Pd7In (space group I4/mmm), uniaxially strained by -4.5% along [001] by GFN1-xTB (tight binding) => cell volume per atom 15.8 Å3/atom
Ta2WVO8 (space group P3m1) by r2SCAN+rVV10 (remark: doubtful: the cells may be in different spin or electronic states, so their differences needn't come from the stated change) => net magnetic moment μ 0.15 Bohr magnetons per atom
Hg2PbSiP4 (space group I-4) by MS2 (remark: doubtful: it includes the strain energy of another functional's geometry) => heat of formation 0.12 eV/atom
AlB2-type CrB2 (space group P6/mmm) by SevenNet-l3i5 (machine-learned potential) => cell volume per atom 7.7 Å3/atom [observed: volume = 7.82 Å³/atom (diffraction)]
OsCoSn4 (space group I422) by PBEsol+DMFT => largest paramagnetic-state d-shell local moment at long times 0.286 Bohr magnetons, largest instantaneous d-shell moment m_inst 1.401 Bohr magnetons, mass enhancement m*/m 1.261
TaRu4Au (space group F-43m) by PBEsol+DMFT => largest paramagnetic-state d-shell local moment at long times 0.247 Bohr magnetons, largest instantaneous d-shell moment m_inst 1.576 Bohr magnetons, mass enhancement m*/m 1.271
GdPd2Si2 (space group I4/mmm) by PBEsol => density of electronic states g(E) within roughly 0.2 eV on either side of the Fermi level 0.561 states/eV per atom, spin polarisation near the Fermi level -13.28 %, maximum local spin moment 7.002 Bohr magnetons
Sr2OTe (space group P4/nmm) by LDA => electron band mass 0.33 m_e